Simulation summary

Compound  Space group  System  Method  Remark  Result  experiment
face-centered cubic Co  -  -2.4% biaxial strain in the (001) plane  GGA-PBE  -  theoretical density 9.100 g/cm³; average distance from each atom to its closest neighbor 2.435 Å; distance from cobalt to the closest atom in its first coordination shell 2.435 Å; d_max from Co to its first coordination shell 2.501 Å; out-of-plane strain normal to (001) 2.800 %  unstrained Co (α, fcc, Fm-3m): density 8.7 g/cm³ (high-temperature phase)
PbTi2GeO6  P4mm  -  WC  -  directionally averaged hole effective mass (harmonic mean) 0.651 m₀  -
Na3LiZn2S4  Imm2, No. 44  at 10 GPa  DFT-LDA  -  electron band mass 0.26 m₀  -
PdCo  R-3m, No. 166  -  revPBE  not the ground state  cell volume per atom 13.7 Å^3/atom  -
rutile TiO2  P4_2/mnm, No. 136  -  GFN1-xTB (tight binding)  -  cell volume per atom 9.3 Å^3/atom  volume 10.39 Å³/atom (diffraction)
BiScH6  Fm-3m  -  PET-OMAD-S (machine-learned potential)  -  cell volume per atom 16.7 Å^3/atom  -
Ca2MgH4P2O10  P-1, No. 2  +2% biaxial strain in the (001) plane  r²SCAN  -  calculated lowest direct bandgap 6.333 eV  -
Ca2CdSb  Amm2, No. 38  on the lattice of Ca2GaSb  GGA-PBEsol  -  average distance from each atom to its closest neighbor 2.982 Å; mean distance between the cadmium site and the 9 closest atoms 3.141 Å  -
WMo2C3  P-6m2, No. 187  +2% uniaxial strain along [1-100]  DFT-LDA  -  calculated band gap E_g 0.00 eV  -
LiOH  P21/m  -  PBE+D3(BJ)  -  cell volume per atom 7.1 Å^3/atom  LiOH (P4/nmm): volume 9.08 Å³/atom (diffraction)
Heusler Ni2MnSn  Fm-3m, No. 225  -  GGA-PBEsol  -  bulk modulus 163 GPa  -
ZnS  P6_3mc, No. 186  started as P63mc (form 1)  DFT-LDA  doubtful: it includes the strain energy of another functional's geometry  enthalpy of formation -0.94 eV atom⁻¹  ZnS (phase not stated): formation enthalpy -206 kJ/mol (298 K)
Ta4AlC3 MAX phase  -  +2.4% biaxial strain in the (0001) plane, other dimensions held  r²SCAN  -  calculated band gap E_g 0.00 eV  unstrained Ta4AlC3 (β, P63/mmc): band gap 0 eV (metallic, no gap)
Zr2VWSe8  -  freestanding sheet  r²SCAN  not the ground state  DOS near E_F (about ±0.2 eV) 0.459 states/eV per atom; DOS spin polarization near E_F 40.56 %  -
In3GaSbAs3  Pm, No. 6  -0.75% biaxial strain in the (001) plane  PET-OMat-S (machine-learned potential)  -  cell volume per atom 29.5 Å^3/atom  -
FeCoPt  P3m1  -  GGA-PBE  -  DOS near E_F (about ±0.2 eV) 1.159 states/eV per atom; avg. Fermi velocity v_F 2.752 10⁵ m/s; DOS spin polarization near E_F -65.40 %; maximum local spin moment 2.703 μ_B  -
ScIn2GaO6  R3, No. 146  +1% uniaxial strain along [1-100]  DFT-LDA  -  electron band mass 0.28 m₀  -
MnFePd3Ni3  P-4m2, No. 115  -  PET-OMat-S (machine-learned potential)  -  enthalpy of formation -0.12 eV atom⁻¹  -
Ga4TeSeS2  P3m1  +1.5% biaxial strain in the (0001) plane  DFT-LDA  -  cell volume per atom 23.8 Å^3/atom  -
Ga3Ni3P4Cl4  Imm2, No. 44  -  GGA-PBE  -  cell volume per atom 18.5 Å^3/atom  -
Sn3STe2  P3m1  P3m1 order with 17% unlike pairs  DFT-LDA  -  enthalpy of formation -0.36 eV atom⁻¹  -
Ge2Ti2Te5  P-3m1  -  rev-vdW-DF2  -  unit cell dimension a 3.803 Å; lattice parameter c 18.56 Å; theoretical density 6.277 g/cm³; average distance from each atom to its closest neighbor 2.821 Å; distance from germanium to the closest atom in its first coordination shell 2.915 Å; d_max from Ge to its first coordination shell 3.263 Å  -
orthorhombic PtSi  Pnma  +2.4% biaxial strain in the (001) plane  rSCAN  -  calculated band gap E_g 0.00 eV  unstrained PtSi (B31, Pnma): band gap 0 eV (a metal, no gap)
MnFeSb  P-62m, No. 189  -  DFT-LDA  -  enthalpy of formation 0.27 eV atom⁻¹  -